At the HSE06+D3(BJ) level, ordered CaOBr0.25Cl0.75 [Cm, monoclinic] (remark: doubtful) shows a reciprocal of the direction-averaged inverse hole effective mass of 2.215 m_0.
At the DFT (PBEsol) level, Li3Ta2NbO9 [Cmmm, orthorhombic] shows a wavenumber of the lowest-lying optical phonon at the Brillouin zone centre (negative if imaginary) of -215.5 1/cm, a mean high-frequency relative permittivity of 5.417 and a direction-averaged n(0) of 2.327.
According to r2SCAN meta-GGA, ordered MgSnP1.5Sb0.5 [C2, monoclinic] has a ΔE_f of -0.3 eV atom⁻¹.
According to optB86b-vdW, Heusler Co2MnGa [Fm-3m] (+1.6% uniaxial strain along [110]) has a magnetization M of 1.0 μB/atom. In experiments on unstrained Co2MnGa (cubic Heusler, Fm-3m), the saturation moment per atom is 1 μB.
According to DFT (PBEsol), CaTl2SiSe4 [I-42m] (remark: without LO-TO splitting) has an ω_max(Γ) of 389 1/cm.
At the PET-OMat-S (machine-learned potential) level, YTiCu2 [P4/mmm, tetragonal] shows a C44 of 36.25 GPa, a Poisson's ratio (Voigt–Reuss–Hill average) of 0.331, a polycrystalline longitudinal sound velocity of 4.613 km/s, a polycrystalline transverse sound velocity of 2.320 km/s and a Debye temperature from elastic wave velocities of 298.3 K.
According to optB88-vdW, LaThN2I [P21/m] has an electron effective mass m* of 0.38 m_0.
At the DFT (PBEsol) level, Zn2GeSiSb2As2 [C2] shows a polycrystalline transverse sound velocity of 2.534 km/s and a Debye temperature from elastic wave velocities of 288.4 K.
At the r2SCAN meta-GGA level, SrMgZrPt2 [I-4m2, tetragonal] (fixed SrMgTiPt2 cell) shows a density of states N(E) averaged over approximately E_F ± 0.2 eV of 0.761 states/eV per atom, an intraband plasma frequency ω_p (isotropic average) of 3.365 eV, a basal-plane Drude plasma energy ħω_p of 3.412 eV, an intraband plasma frequency ω_p (E ∥ c) of 3.269 eV, a mean ρ_0 × λ over crystal directions of 16.61 10⁻¹⁶ Ω m² and a basal-plane resistivity scaling figure of merit (ρ_0λ) of 15.88 10⁻¹⁶ Ω m².
At the r2SCAN+D3(BJ) level, BiSbSeTe2 [P2/m] (+0.75% uniaxial strain along [010]) shows a strain energy E_s of 0.336 meV per atom and a uniaxial stress (tension positive) of 0.451 GPa.
According to r2SCAN+SOC, Au2In2BiSb [P-4m2, tetragonal] (biaxially strained by +3% in the (001) plane) (remark: doubtful) has a strain energy E_s of 13.35 meV per atom.
At the DFT-LDA level, CaSb2S3O [Cm, monoclinic] shows an electron effective mass m* of 0.48 m_0.
According to r2SCAN+D3(BJ), ordered Sb2S0.5Se0.5Te2 [Pm, monoclinic] has a calculated lowest direct bandgap of 0.586 eV.
At the PET-OMat-S (machine-learned potential) level, Ca2La2Ir [P4/mmm, tetragonal] shows a wavenumber of the lowest-lying optical phonon at the Brillouin zone centre (negative if imaginary) of 55.76 1/cm.
At the r2SCAN+D3(BJ) level, CdI2-type HfS2 (uniaxially strained by -1.5% along [11-20]) shows a calculated energy band gap of 1.3 eV. In the lab, HfS2 (P-3m1) shows a band gap of 1.96 eV (n-type).
At the DFT (PBEsol) level, Ru2Al3 [I4/mmm, tetragonal] (uniaxially strained by +2% along [100]) (remark: without LO-TO splitting) shows an ω_max(Γ) of 414 1/cm.
At the DFT-LDA level, ordered Si0.375Ge0.625 [Pmm2, orthorhombic] shows a calculated energy band gap of 0.2 eV.
According to r2SCAN meta-GGA, ordered SrZr0.5Ti0.5O3 [C2/m, monoclinic] (remark: without LO-TO splitting) has an ω_max(Γ) of 818 1/cm.
At the r2SCAN+D3(BJ)-ATM level, Na3AsS4 [Pmn21] shows a mean high-frequency relative permittivity of 3.259 and a direction-averaged n(0) of 1.805.
At the r2SCAN meta-GGA level, MoGaSb [I4mm] (remark: doubtful) shows an e-ph resistivity at 300 K (I ∥ ab) of 46.60 uOhm cm, a phonon-induced electrical resistivity in the c direction at 300 K of 42.54 uOhm cm, an electron-phonon interaction constant lambda of 0.097 and an electron mean free path λ (300 K) of 20.51 nm.
At the HSE06 hybrid DFT level, CuAlSnSe4 [I-4] (+2% biaxial strain in the (001) plane) shows an out-of-plane strain ε_⊥ for the (001) orientation of -1.904 %.
According to bond-order (force field), ordered Zn0.5Cd0.5Te [Pmn2_1, orthorhombic] (remark: doubtful: it relaxed to a cell whose proportions differ from the given one's by over 8%) has an average volume per atom of 33 Å³/atom.
At the SOGGA level, CaCu4P2 [R-3m] shows an average volume per atom of 14 Å³/atom.
At the MS-B86bl level, MoO3-II [P21/m] (+1.5% uniaxial strain along [001], other dimensions held) shows a calculated lowest direct bandgap of 3.064 eV. Measurements on MoO3 (orthorhombic alpha-MoO3, Pnma) find a smallest direct gap of 3.2 eV (nanostructure, diffuse reflectance spectroscopy).
At the HSE06+D3 level, HHgCl3 [P-1, triclinic] shows a first-shell Cl bond distance (max.) of 2.378 Å.
At the revPBE0 level, ZnInNO [Pmc2_1, orthorhombic] shows a calculated lowest direct bandgap of 2.052 eV.
At the DFT (PBEsol) level, HgAlInSe4 [I-4] shows a density of 5.755 g/cm³, a mean nearest-neighbour (NN) spacing of 2.474 Å, a cell length a of 5.899 Å, a lattice parameter c of 10.91 Å, an average bond length from In to its 4 closest atoms of 2.603 Å and an average bond length from Al to its 4 closest atoms of 2.411 Å.
At the PBE0-1/3 level, Mg2NiO3 [Immm, orthorhombic] (-1.5% strain along the [100] axis, no transverse cell relaxation) shows a magnetization M of 0.0 μB/atom.
According to r2SCAN meta-GGA, AgNiGaAl [P4mm] has a ΔE_f of -0.2 eV atom⁻¹.
According to HSE12s, LaCo2Al [R-3m, rhombohedral] (remark: without LO-TO splitting) has an ω_max(Γ) of 306 1/cm.
According to DD-RSH-CAM, Ba2CaSe3 [P-3m1, trigonal] has a calculated lowest direct bandgap of 3.693 eV.
According to r2SCAN meta-GGA, ordered Ge0.25Si0.75 [R-3m, rhombohedral] has an average volume per atom of 21 Å³/atom.